MgPtSn (F-43m) was studied in HSE12, where its density of states within about 0.2 eV of the Fermi level equals 0.346 states/eV per atom, its mean Fermi velocity equals 12.02 10⁵ m/s, its shear modulus (Hill average) equals 34.47 GPa, its Young's modulus (Hill average) equals 92.97 GPa, its elastic constant C11 equals 146.3 GPa and its elastic constant C12 equals 80.25 GPa.
Within MACE-MPA-0 (machine-learned potential), Ag₂Ga₂TeSe₃ (C2, no. 5) is found to have a volume of 27.2 Å³/atom.
Ca3SbIBr2 (P4/mmm) was studied in B1WC, where its volume equals 33.0 Å³/atom.
Within PET-OMat-S (machine-learned potential), Mg₂BeCdS₄ (R3m, no. 160) (remark: without LO-TO splitting) is found to have a highest zone-center phonon frequency of 609 cm-1.
Within SCAN+rVV10, Pt9MgAl2 (P-3m1) is found to have a formation energy of -0.83 eV/atom.
Within DFT-r2SCAN, SnPb₅SiO₈ (Imm2, no. 44) is found to have a mean electronic relative permittivity of 4.786 and a long-wavelength refractive index (mean over directions) of 2.188.
NbRu₃ (I4/mmm, no. 139) was studied in DFT-HSE06 (remark: doubtful: it includes the strain energy of another functional's geometry), where its formation energy equals -0.12 eV/atom.
Ba₂Zn₂SiGe (P-6m2, no. 187) was studied in MACE-MPA-0 (machine-learned potential), where its elastic constant C44 equals 22.78 GPa, its Poisson's ratio (Hill average) equals 0.257, its longitudinal speed of sound in a polycrystal equals 3.891 km/s, its transverse speed of sound in a polycrystal equals 2.224 km/s and its elastic Debye temperature equals 242.2 K.
Within DFT (LDA), MgCu2GeTe4 (I-42m) is found to have a formation energy of -0.23 eV/atom.
EuAgTeF (P4/nmm, no. 129) (lattice fixed to that of EuAgSeF) was studied in DFT-r2SCAN (remark: without LO-TO splitting), where its highest zone-center phonon frequency equals 297 cm-1.
FeRh2In (R-3m) (+2% biaxial strain in the (0001) plane) was studied in DFT-r2SCAN (remark: not the ground state), where its volume equals 15.3 Å³/atom.
CoCuAu8 (Cmmm) was studied in PET-OMat-S (machine-learned potential) (remark: not the ground state; doubtful: it relaxed to a cell whose proportions differ from the given one's by over 8%), where its bulk modulus equals 134 GPa.
Within DFT (LDA), AuSnBi (P3m1, no. 156) is found to have a formation energy of -0.10 eV/atom.
Within optB88-vdW, CsLiH2 (R3m) (remark: without LO-TO splitting) is found to have a highest zone-center phonon frequency of 842 cm-1.
In the lab, WSe2 (P63/mmc) shows a highest zone-centre phonon of 310 cm⁻¹ (resonant Raman scattering). 2H-WSe₂ was studied in r2SCAN+D3(BJ) (remark: without LO-TO splitting), where its highest zone-center phonon frequency equals 311 cm-1.
Ta₂ZrN₃ (Ima2, no. 46) was studied in DFT-HSE06 (remark: doubtful: it includes the strain energy of another functional's geometry), where its formation energy equals -1.43 eV/atom.